Computed values

zirconium diselenide (ZrSe2), two-dimensional crystal, on the lattice of ZrS2 | LDA | D(E) averaged from about 0.2 eV below to about 0.2 eV above E_F: 0.163 states/eV per atom
monoclinic MnCr2Te4 (C2/m, No. 12) | MACE-MPA-0 (machine-learned potential) (remark: without LO-TO splitting) | highest Γ-point phonon frequency: 200 cm^-1
cubic TiPt (Pm-3m, No. 221), on the lattice of HfPt | GGA-PBEsol | D(E) averaged from about 0.2 eV below to about 0.2 eV above E_F: 1.568 states/eV per atom | mean Fermi speed: 3.534 10⁵ m/s
BiScTe3, two-dimensional crystal | GGA-PBEsol (remark: doubtful) | IP: 4.53 eV
orthorhombic CsO3Cl (Pmn21, No. 31), +4.5% biaxial strain in the (100) plane | MS2 (remark: doubtful) | m_h* (harmonic average over directions): 8.359 m0
rutile MoO2 (P42/mnm), on the lattice of PtO2 | r²SCAN | calculated electronic band gap: 0.00 eV
tetragonal Au5HI4 (I4/mmm, No. 139) | r2SCAN+D3(BJ) | heat of formation: 0.00 eV/atom
ilmenite-type calcium stannate, +1% uniaxial strain along [0001], other dimensions held | HSE06@PBE | calculated min. direct gap: 4.943 eV
grattarolaite (Fe3PO7), -1.5% biaxial strain in the (0001) plane | GGA-PBEsol (remark: not the ground state) | unit cell dimension a: 7.924 angstrom | unit-cell edge length c: 7.025 angstrom | density ρ: 4.049 g cm⁻³ | mean nearest-neighbour distance: 1.737 angstrom | d_min(P–first shell): 1.534 angstrom | largest P–ligand distance in the first coordination shell: 1.573 angstrom; vs observed: unstrained Fe3PO7 (R3m): density 4.06 g/cm³ (single crystal, 298 K, X-ray diffraction); unstrained Fe3PO7 (R3m): a = 8.006, c = 6.863 Å (diffraction)
monoclinic Nb3W3C5 (Cm, No. 8), +1.6% biaxial strain in the (001) plane | r²SCAN | largest Nb–ligand distance in the first coordination shell: 2.301 angstrom | relative change in the (001) interplanar spacing: -1.115 %
rhombohedral In2PAs (R3m, No. 160) | GFN1-xTB (tight binding) | energy per atom referenced to the Cm structure: 2.04 meV/atom
PbP, sheet | PBE0@PBE | electron affinity χ: 4.16 eV
zincblende gallium nitride, +1.5% uniaxial strain along [111] | r2SCAN+D3(BJ) | strain energy per atom: 2.974 meV/atom | uniaxial normal stress (compression negative): 5.679 GPa
TaAl3 (I4/mmm), on the lattice of VAl3 | MACE-MPA-0 (machine-learned potential) | elastic stiffness constant C44: 168.8 GPa | Hill-averaged Poisson ratio: 0.224 | v_L (polycrystal): 7.216 km/s | S-wave velocity of the polycrystalline material: 4.304 km/s | Θ_D (elastic): 585.3 K
hexagonal Hf5ZrN6 (P-62m, No. 189), +0.75% uniaxial strain along [0001] | r2SCAN+SOC | D(E) averaged from about 0.4 eV below to about 0.4 eV above E_F: 0.255 states/eV per atom
Rb2TaNbS6 (Fm-3m) | PET-MAD-S 1.6+D3(BJ) (machine-learned potential) | heat of formation: -1.29 eV/atom
monoclinic VTe4 (C2/c, No. 15) | rev-vdW-DF2 | D(E) averaged from about 0.4 eV below to about 0.4 eV above E_F: 0.524 states/eV per atom
trigonal MoVTe2Se2 (P3m1, No. 156), +1.5% biaxial strain in the (0001) plane | LDA | volume: 22.2 Å³ per atom
hexagonal GaAlNSb (P-6m2, No. 187) | GGA-PBE | density ρ: 4.599 g cm⁻³ | mean nearest-neighbour distance: 2.394 angstrom | unit cell dimension a: 4.147 angstrom | unit-cell edge length c: 5.637 angstrom | average Sb-site bond length (3 nearest neighbors): 2.394 angstrom
InAlN2 (Pna21), -1% uniaxial strain along [010] | GLLB-SC | calculated electronic band gap: 2.91 eV; vs observed: Al0.5In0.5N (alloy, wurtzite, P63mc): optical gap 2.56 eV (film, sputtered on sapphire, degenerate n-type 10^20-10^21 cm-3, Burstein-Moss shifted)
RhCo (R-3m), at 4.5 GPa | GGA-PBEsol | unit cell dimension a: 2.592 angstrom | unit-cell edge length c: 12.43 angstrom | density ρ: 11.15 g cm⁻³ | mean nearest-neighbour distance: 2.555 angstrom | d_min(Rh–first shell): 2.555 angstrom | largest Rh–ligand distance in the first coordination shell: 2.592 angstrom
orthorhombic Mg2CdZnO4 (Imm2, No. 44) | MACE-MPA-0 (machine-learned potential) | volume: 10.9 Å³ per atom
trigonal VSnSe4 (P-3m1, No. 164), -2.4% biaxial strain in the (0001) plane | PBE+D3(BJ) | spin polarization P close to the Fermi level: 60.44 % | highest spin magnetic moment among all atomic sites: 1.187 μB | strain energy per atom: 9.641 meV/atom | average in-plane normal stress (+ tensile, − compressive): -2.943 GPa
PtNiGeSi (P21), +1% biaxial strain in the (100) plane | GGA-PBEsol | DOS at the Fermi level: 0.423 states/eV per atom | strain energy per atom: 0.984 meV/atom | average in-plane normal stress (+ tensile, − compressive): 1.133 GPa